- InGaSSe, Cd_In in a sheet, 1-in-9 replacement: PBE+D3 (remark: doubtful: the moment doesn't fit the electron count, so bands are partly filled on this k-mesh) calculated max. energy gap near E_F 1.421 eV, calculated ε(lowest unoccupied) − ε(highest occupied) 0.000 eV
- TiSiO₄ (titanium orthosilicate) (F-43m), Al_Ti, 1-in-4 replacement: DFT-PBE calculated max. energy gap near E_F 3.969 eV, calculated ε(lowest unoccupied) − ε(highest occupied) 0.000 eV
- Ag₂BrI (R3m), Se_Br, 1-in-7 replacement: DFT-PBEsol (remark: doubtful: the moment doesn't fit the electron count, so bands are partly filled on this k-mesh) calculated max. energy gap near E_F 0.860 eV, calculated ε(lowest unoccupied) − ε(highest occupied) 0.000 eV
- HfZrO₄ (HZO) (P2₁): DFT-PBE calculated max. energy gap near E_F 3.763 eV, calculated ε(lowest unoccupied) − ε(highest occupied) 3.763 eV
- RbNaF2 (R-3m), neutral Na interstitial, 28-atom cell: DFT-PBE calculated max. energy gap near E_F 5.415 eV, calculated ε(lowest unoccupied) − ε(highest occupied) 0.000 eV
- rocksalt sodium hydride, Sn_Na, 1-in-16 replacement: SCAN calculated max. energy gap near E_F 2.060 eV, calculated ε(lowest unoccupied) − ε(highest occupied) 0.000 eV
- Mo₄SeTe₇ (P3m1), I_Te (site 3 of 7), 1-in-21 replacement: DFT-HSE06 (remark: doubtful: the moment doesn't fit the electron count, so bands are partly filled on this k-mesh) calculated max. energy gap near E_F 0.528 eV, calculated ε(lowest unoccupied) − ε(highest occupied) 0.000 eV, net magnetic moment of the simulation cell (spin only) 0.508 Bohr magnetons, largest single-site spin moment (m_max) 0.098 Bohr magnetons
- K2LiAgS2 (P-4m2), substitutional Rb impurity at the K site, 1/8 substitution: HSE06@PBE calculated max. energy gap near E_F 2.410 eV, calculated ε(lowest unoccupied) − ε(highest occupied) 2.410 eV
- Mg₃HgS₃Se (Pm), neutral Va_Se, 32-site supercell: PBE+D3(BJ) calculated max. energy gap near E_F 2.037 eV, calculated ε(lowest unoccupied) − ε(highest occupied) 2.037 eV
- CdZnGe2O6 (R3): HSE06@PBE calculated max. energy gap near E_F 3.321 eV, calculated ε(lowest unoccupied) − ε(highest occupied) 3.321 eV
- Mg₂CdZn₂O₅ (R3m), neutral Znᵢ, 30-site supercell: DFT-PBE calculated max. energy gap near E_F 0.499 eV, calculated ε(lowest unoccupied) − ε(highest occupied) 0.499 eV
- Pb₂ZrTiO₆ (PZT 50/50) (Pmm2), P_O (next to 2 Zr), 8.33% P-doped: PBEsol0 calculated max. energy gap near E_F 1.132 eV, calculated ε(lowest unoccupied) − ε(highest occupied) 0.000 eV, largest single-site spin moment (m_max) 0.309 Bohr magnetons
- Ge₃Si₃N₈ (Cc), Ga_Ge (site 2 of 3), 1-in-6 replacement: DFT-PBE (remark: doubtful: the moment doesn't fit the electron count, so bands are partly filled on this k-mesh) calculated max. energy gap near E_F 3.197 eV, calculated ε(lowest unoccupied) − ε(highest occupied) 0.000 eV
- Al₄TeSeS₂ (P3m1): DFT-HSE06 calculated max. energy gap near E_F 0.946 eV, calculated ε(lowest unoccupied) − ε(highest occupied) 0.946 eV
- elpasolite CLYC (Fm-3m): HSEsol calculated max. energy gap near E_F 6.291 eV, calculated ε(lowest unoccupied) − ε(highest occupied) 6.291 eV; vs measured: band gap 7.5 eV (estimate from optical spectroscopy)
- InAl₄Sb₅ (Cm): DFT-HSE06 calculated max. energy gap near E_F 1.504 eV, calculated ε(lowest unoccupied) − ε(highest occupied) 1.504 eV
- LaYAlGaO₆ (R3), neutral Ga_La, 40-site supercell: HSE06@PBE calculated max. energy gap near E_F 4.806 eV, calculated ε(lowest unoccupied) − ε(highest occupied) 4.806 eV
- BaPdF₄ (I4/mcm), neutral Hᵢ, 24-site supercell: HSE06@PBE (remark: doubtful) calculated max. energy gap near E_F 2.507 eV
- GeSiO₄ (C222₁), N_O (site 2 of 2), 12.5% N-doped: DFT-PBE calculated max. energy gap near E_F 2.637 eV, calculated ε(lowest unoccupied) − ε(highest occupied) 1.008 eV
- GeSi3O8 (C2/m), Al substituting for Si (site 2 of 2), 11.1% Al: DFT-PBEsol calculated max. energy gap near E_F 3.900 eV, calculated ε(lowest unoccupied) − ε(highest occupied) 0.000 eV
- TiSiN₂O (Cm): DFT-PBEsol calculated max. energy gap near E_F 2.032 eV, calculated ε(lowest unoccupied) − ε(highest occupied) 2.032 eV
- In2Al3Sb5 (Cm): r²SCAN+D4 calculated max. energy gap near E_F 0.810 eV, calculated ε(lowest unoccupied) − ε(highest occupied) 0.810 eV
- Al₃PAs₂ (P3m1), Sn_Al (next to 3 As and 1 P), 8.33% Sn-doped: B3LYP calculated max. energy gap near E_F 1.702 eV, calculated ε(lowest unoccupied) − ε(highest occupied) 0.000 eV
- Sc2InN3 (Immm), Ge substituting for N (site 1 of 2), 1 in 15: PBE0+D3(BJ) (remark: doubtful) calculated max. energy gap near E_F 1.158 eV
- Mg₇Ge₇C₂N₁₂ (P-1), short dopant–dopant distance: DFT-HSE06 (remark: doubtful) calculated max. energy gap near E_F 1.828 eV
- spinel CoCr2O4 (Fd-3m): DFT-HSE06 calculated max. energy gap near E_F 4.090 eV, calculated ε(lowest unoccupied) − ε(highest occupied) 4.090 eV, largest single-site spin moment (m_max) 2.946 Bohr magnetons; vs measured: band gap 2.5 eV (single crystal, 10 K, optical conductivity onset from reflectivity)
- zincblende SiSn: DFT-r2SCAN calculated max. energy gap near E_F 0.806 eV, calculated ε(lowest unoccupied) − ε(highest occupied) 0.806 eV
- CdIn₂O₄ (cadmium indate) (I4₁/amd): PBE0@PBE calculated max. energy gap near E_F 3.022 eV, calculated ε(lowest unoccupied) − ε(highest occupied) 3.022 eV
- Ge₈S₂Se₃Te₃ (Pm), neutral Va_Se (site 2 of 3), 32-site supercell: rVV10 calculated max. energy gap near E_F 0.314 eV, calculated ε(lowest unoccupied) − ε(highest occupied) 0.314 eV
- HfSn₂SiO₈ (Cmmm): HSE06@PBE calculated max. energy gap near E_F 4.075 eV, calculated ε(lowest unoccupied) − ε(highest occupied) 4.075 eV
- anatase-type SnO2 (I41/amd), Pd substituting for Sn, 1 in 10: DFT-PBEsol calculated max. energy gap near E_F 1.063 eV, calculated ε(lowest unoccupied) − ε(highest occupied) 1.063 eV; vs measured: undoped SnO2 (tetragonal): band gap 3.6 eV (bulk value)
- SnSi₃Ge₄ (P1): PBE0 calculated max. energy gap near E_F 1.434 eV, calculated ε(lowest unoccupied) − ε(highest occupied) 1.434 eV